When Ag2InAlSe4 in I-4, #82 is calculated with r²SCAN+rVV10, the cell volume per atom is 25.9 Å³/atom.
When Y2AgTe in R-3m, #166 (temperature: 300, mass of: Ag, mass: 40.0) is calculated with Boltzmann equation in r²SCAN, with Ag's mass set to 40 (remark: without scattering by electrons; metallic, and in good metals electrons carry most of the heat; the lattice part leaves out scattering by electrons, so may be too high), the r2SCAN lattice thermal conductivity κ_lat in the b direction at 300 K from the Boltzmann transport equation with one element's mass altered is 3.73 W/m·K and the lattice thermal conductivity along the c axis at 300 K (BTE, r2SCAN, one element's mass modified) is 4.43 W/m·K.
We ran r²SCAN+U on Cu5MgO8 in I-4m2, #119 and found that its crystal density is 5.54 g cm⁻³ and its energy above the convex hull of competing phases is 95 meV per atom.
We ran r²SCAN+rVV10 on Ca2Ni2Cu in Immm, #71 and found that its G is 34 GPa and its E is 87 GPa.
We ran r²SCAN on Cu2SiS3 in P21/c and found that its cell volume per atom is 18.4 Å³/atom.
We ran HSE on Ca3Al3N5 in P-1 and found that its computed smallest direct band-gap energy Eg,dir is 3.96 eV.
When CaAg2Ge2 in I4/mmm, #139 is calculated with r²SCAN, the product λ⟨ω²⟩ of EPC constant and mean square phonon frequency is 76.7 meV² and the ω_log (r2SCAN, with any SOC correction) is 12.9 meV.
When the (21-34) surface plane of La3ScO6 in R-3, #148 is calculated with r²SCAN+rVV10, the IP is 4.30 eV.
When KCuZrSe3 in Cmcm, #63 is calculated with HSE, the computed smallest direct band-gap energy Eg,dir is 1.02 eV. In experiments on it, the band gap is 0.9 eV (powder, diffuse reflectance).
We ran phonons alone in r²SCAN, at 300 K on AlB2 (aluminum diboride) in P6/mmm, #191 and found that its r2SCAN electron mean free path at 300 K, including any spin-orbit correction is 27.3 nm and its intrinsic (phonon-limited) resistivity ρe-ph at T = 300 K (r²SCAN plus SOC correction, if any) is 3.96 μΩ cm.
When Al2Si2O7 in P21/c, #14 is calculated with r²SCAN, the crystal density is 3.22 g cm⁻³, the energy above the convex hull of competing phases is 37 meV per atom and the cohesive energy Ec is 6.43 eV per atom. Experimentally, Al2Si2O7 (metakaolinite) has a density of 2.6 g/cm³ (298 K).
We ran r²SCAN on HfZr2N4 in Pnma, #62 (temperature: 300) and found that its highest principal lattice thermal conductivity (LTC) at 300 K from an r2SCAN phonon BTE calculation is 12.62 W/m·K, its lattice contribution to the thermal conductivity at 300 K (directional average, single isotope per element, r2SCAN + BTE) is 7.27 W/m·K, its proportion of heat-carrying phonon scattering due to four-phonon interactions in an r2SCAN BTE calculation at 300 K is 4.1 %, its phonon mean free path at 50% cumulative lattice thermal conductivity at 300 K (BTE, r2SCAN) is 16.0 nm, its aa component of the lattice thermal conductivity tensor at 300 K (BTE with r2SCAN force constants) is 4.99 W/m·K and its phonon thermal conductivity along b at 300 K from r²SCAN Boltzmann transport calculations is 12.62 W/m·K.
When Rb2In2As2O in C2/m is calculated with DD-r²SCANH with spin-orbit coupling, the computed bandgap energy is 1.92 eV.
We ran r²SCAN on SrAl2As2O7 in R32, #155 and found that its G is 28 GPa and its E is 73 GPa.
When B2 NiIn is calculated with isotropic Eliashberg theory in r²SCAN, the Tc (isotropic Migdal–Eliashberg) is 0.0 K.
We ran r²SCAN on Tm2Zn17 in R-3m (remark: 4f moments left out) and found that its magnetic moment is 0.00 Bohr magnetons per atom.
When Cu5V2O10 in P-1, #2 (temperature: 300) is calculated with Boltzmann equation in PET-OMat, on a structure that the potential relaxed and DFT didn't, the fractional contribution of the wave-like channel to κph at T = 300 K from the BTE using a machine-learning potential (MLP) is 22.39 %, the relative contribution of four-phonon processes to the scattering of heat-carrying modes at 300 K, from the Boltzmann transport equation with a machine-learned potential is 15.0 %, the mean free path above which phonons carry half of the heat at 300 K (Boltzmann transport, machine-learned potential) is 7.2 nm, the aa component of the lattice thermal conductivity tensor at 300 K (phonon Boltzmann equation, ML interatomic potential) is 2.31 W/m·K, the b-axis lattice thermal conductivity at 300 K (machine-learned interatomic potential, phonon BTE) is 1.18 W/m·K and the c-axis phonon thermal conductivity κph at T = 300 K (Boltzmann transport equation, MLFF) is 2.17 W/m·K.
We ran GGA-PBEsol on YCoSi2 in Cmcm and found that its room-temperature resistivity is 24.0 μΩ cm.
We ran r²SCAN on antiperovskite Co3SnC and found that its B0 is 220 GPa.
We ran r²SCAN+rVV10 on SbAs2Se6 in C2/c, #15 and found that its G is 18 GPa and its E is 45 GPa.
When Ti3Mn2In in P4/mmm is calculated with r²SCAN, the magnetic moment is 0.00 Bohr magnetons per atom.
We ran r²SCAN+U on CrMoO4 in C2/m and found that its crystal density is 4.69 g cm⁻³ and its energy above the convex hull of competing phases is 63 meV per atom.
When NaAlPH in P63mc, #186 (temperature: 300) is calculated with GGA-PBEsol, the PBEsol phonon thermal conductivity in the c direction at 300 K from the Boltzmann transport equation is 2.40 W/m·K.
When the (111) surface plane of TiRhSi in Pnma, #62 is calculated with r²SCAN, the surface energy σ is 2.33 J/m².
When V2Mn3Al in P-3m1, #164 is calculated with r²SCAN, the formation enthalpy is -0.33 eV per atom.
When Au2S in Pn-3m is calculated with r²SCAN, the G is 5 GPa and the E is 14 GPa.
We ran r²SCAN+DMFT at 600 K with a fixed double counting on Gd4Co3Ga16 in P4/mmm, #123 (remark: with mostly assumed scattering) and found that its paramagnetic DMFT electronic thermal conductivity at 600 K is 15.5 W/m·K.
When Ba12Ir2Au5 in C2/m, #12 is calculated with Meep, on r²SCAN, the polarization extinction ratio (PER) of the wire grid at 365 nm is 11.4 dB and the pass-axis transmittance of the wire grid at 365 nm is 59 %.
When CaVO2 in R-3m is calculated with r²SCAN+U, the G is 98 GPa and the E is 240 GPa.
When BaTe3 (barium tritelluride) in P-421m, #113 is calculated with HSE, the computed bandgap energy is 1.50 eV.
When the (111) surface plane of CrB-type YGe is calculated with r²SCAN, the surface energy σ is 1.01 J/m².
When the (011) surface plane of PdSnAs in P21/c, #14 is calculated with r²SCAN, the surface energy σ is 0.92 J/m².